Calculated properties

Crystal & Space group & Case & lab value & Method & Remark & Result \\
\hline
tetragonal intermetallic Co$_{4}$FePt$_{3}$ & I4/mmm, No. 139 & - & - & PW91 & doubtful & total DOS at the Fermi energy 1.142 states/eV per atom; DOS spin polarization near E$_{F}$ -71.74 % \\
orthorhombic HfTaN$_{2}$ (hafnium tantalum nitride) & Pmmn, No. 59 & - & - & DFT-PBE & doubtful & total DOS at the Fermi energy 0.286 states/eV per atom \\
MoP & P63/mmc & -3% uniaxial strain along [1-100] & - & DFT-PBEsol & doubtful & total DOS at the Fermi energy 0.430 states/eV per atom \\
hexagonal Cu$_{5}$Gd & - & +1% biaxial strain in the (0001) plane & - & DFT-PBE & - & total DOS at the Fermi energy 0.646 states/eV per atom; DOS spin polarization near E$_{F}$ 7.95 % \\
hexagonal BNi$_{6}$Sn$_{2}$ & P$\bar{6}$2m, No. 189 & - & - & rVV10 & - & total DOS at the Fermi energy 0.490 states/eV per atom \\
Re2Se3Te & P3m1 & - & - & PBE+D3(BJ) & - & total DOS at the Fermi energy 0.819 states/eV per atom; DOS spin polarization near E$_{F}$ 22.95 %; maximum site-projected spin moment 0.262 Bohr magnetons \\
cubic VN (vanadium nitride) & Fm$\bar{3}$m, No. 225 & - & - & RPBE & - & total DOS at the Fermi energy 0.949 states/eV per atom; mean Fermi velocity ⟨v$_{F}$⟩ 4.165 10⁵ m/s \\
tetragonal intermetallic TiCoCu$_{2}$ & P4mm, No. 99 & at 3 GPa & - & DFT-PBE & - & total DOS at the Fermi energy 0.459 states/eV per atom \\
Li2In3Sn2Pb & Pmmm & +1.5% biaxial strain in the (001) plane & - & DFT-PBEsol & - & total DOS at the Fermi energy 0.443 states/eV per atom \\
PdAuSn8 & C222 & at 4 GPa & - & DFT-PBE & doubtful & total DOS at the Fermi energy 0.441 states/eV per atom \\
fcc copper & - & - & shear modulus 45 GPa (fcc), Young's modulus 123 GPa (approximate value), C11 168.7 GPa (fcc, 300 K, resonant ultrasound spectroscopy), C12 122 GPa (fcc) & revPBE & - & total DOS at the Fermi energy 0.310 states/eV per atom; mean Fermi velocity ⟨v$_{F}$⟩ 10.82 10⁵ m/s; Hill-averaged shear modulus G$_{H}$ 48.05 GPa; Young's modulus E in the Hill approximation 128.4 GPa; stiffness matrix element C11 163.6 GPa; stiffness matrix element C12 114.0 GPa \\
trigonal AsBrMn$_{2}$ & P3m1, No. 156 & at 4 GPa & - & r2SCAN+rVV10 & - & total DOS at the Fermi energy 0.380 states/eV per atom; mean Fermi velocity ⟨v$_{F}$⟩ 2.564 10⁵ m/s; maximum site-projected spin moment 3.786 Bohr magnetons \\
TaTiSi2 & Pmc21 & on the lattice of ZrTiSi2 & - & DFT-PBEsol & doubtful & total DOS at the Fermi energy 0.489 states/eV per atom \\
tetragonal SrCuNiAs$_{2}$ (strontium copper nickel arsenide) & I$\bar{4}$m2, No. 119 & +3% uniaxial strain along [100] & - & DFT (LDA) & - & total DOS at the Fermi energy 0.345 states/eV per atom \\
Cu3Au-type PbPt$_{3}$ & - & on the lattice of Pt3Sn & - & DFT-r2SCAN & - & total DOS at the Fermi energy 0.279 states/eV per atom; mean Fermi velocity ⟨v$_{F}$⟩ 3.129 10⁵ m/s \\
hexagonal MnTe (manganese telluride) & P6$_{3}$/mmc, No. 194 & at 4 GPa & MnTe (NiAs type, P63/mmc) at ambient pressure: ordered moment 5 μB (for Mn) & DFT (LDA) & - & total DOS at the Fermi energy 1.226 states/eV per atom; mean Fermi velocity ⟨v$_{F}$⟩ 2.336 10⁵ m/s; DOS spin polarization near E$_{F}$ -31.65 %; maximum site-projected spin moment 1.444 Bohr magnetons \\
RuMoP & P-62m & on the lattice of ZrMoP & - & optB88-vdW & - & total DOS at the Fermi energy 1.250 states/eV per atom; DOS spin polarization near E$_{F}$ -12.13 %; maximum site-projected spin moment 0.277 Bohr magnetons \\
hexagonal TaNbC$_{2}$ (tantalum niobium carbide) & P$\bar{6}$m2, No. 187 & at 3 GPa & - & DFT-PBEsol & - & total DOS at the Fermi energy 0.370 states/eV per atom; mean Fermi velocity ⟨v$_{F}$⟩ 5.401 10⁵ m/s \\
hcp aluminum & - & - & - & PW91 & - & total DOS at the Fermi energy 0.425 states/eV per atom \\
Fe5Co2Pd3 & P4/mmm & - & - & DFT-r2SCAN & - & total DOS at the Fermi energy 0.449 states/eV per atom; DOS spin polarization near E$_{F}$ -45.26 %; maximum site-projected spin moment 3.322 Bohr magnetons \\
trigonal CuGaInNaO$_{4}$ & P3m1, No. 156 & - & - & DFT-PBEsol & - & total DOS at the Fermi energy 0.147 states/eV per atom \\
rhombohedral MgCoO$_{2}$ (magnesium cobalt oxide) & R$\bar{3}$m, No. 166 & - & - & vdW-DF2 & - & total DOS at the Fermi energy 0.724 states/eV per atom; mean Fermi velocity ⟨v$_{F}$⟩ 1.188 10⁵ m/s; DOS spin polarization near E$_{F}$ -100 %; maximum site-projected spin moment 2.568 Bohr magnetons \\
LaYPt4Ga4 & P4mm & - & - & DFT-PBE & doubtful & total DOS at the Fermi energy 0.642 states/eV per atom \\
trigonal LaTiO$_{3}$ (lanthanum titanium trioxide) & P3m1, No. 156 & - & - & DFT-PBEsol & - & total DOS at the Fermi energy 0.512 states/eV per atom; DOS spin polarization near E$_{F}$ 97.31 % \\
WMoTe4 & - & sheet, -1% uniaxial strain along a shortest lattice vector & - & DFT-r2SCAN & - & total DOS at the Fermi energy 0.160 states/eV per atom; E$_{strain}$ 0.952 meV/atom; 2D uniaxial stress σ (positive in tension) -0.833 N/m \\
trigonal BiFeMoP & P3m1, No. 156 & +1.12% shear strain between [0001] and [1-100] & - & DFT (LDA) & - & total DOS at the Fermi energy 0.643 states/eV per atom; mean Fermi velocity ⟨v$_{F}$⟩ 2.375 10⁵ m/s; maximum site-projected spin moment 0.000 Bohr magnetons \\
NaVSe2 & R-3m & on the lattice of NaInSe2 & - & DFT-PBEsol & - & total DOS at the Fermi energy 1.224 states/eV per atom; mean Fermi velocity ⟨v$_{F}$⟩ 1.249 10⁵ m/s; DOS spin polarization near E$_{F}$ 100 %; maximum site-projected spin moment 1.939 Bohr magnetons \\
monoclinic LiAuSe$_{2}$ (lithium gold selenide) & C2/c, No. 15 & - & - & DFT-PBE & - & total DOS at the Fermi energy 0.141 states/eV per atom \\
VNiZn & Imm2 & on the lattice of VNiAg & - & DFT-PBEsol & - & total DOS at the Fermi energy 1.190 states/eV per atom; mean Fermi velocity ⟨v$_{F}$⟩ 2.184 10⁵ m/s; DOS spin polarization near E$_{F}$ 0.85 % \\
trigonal intermetallic AuPd$_{2}$ & P$\bar{3}$m1, No. 164 & on the lattice of AuAg2 & - & DFT-PBEsol & - & total DOS at the Fermi energy 1.694 states/eV per atom; mean Fermi velocity ⟨v$_{F}$⟩ 2.511 10⁵ m/s \\
gamma'-molybdenum monocarbide & - & - & - & LDA (VWN) & doubtful & total DOS at the Fermi energy 0.347 states/eV per atom \\
hexagonal intermetallic TiWAl & P$\bar{6}$m2, No. 187 & at 5 GPa & - & RPBE & - & total DOS at the Fermi energy 0.453 states/eV per atom; mean Fermi velocity ⟨v$_{F}$⟩ 4.980 10⁵ m/s \\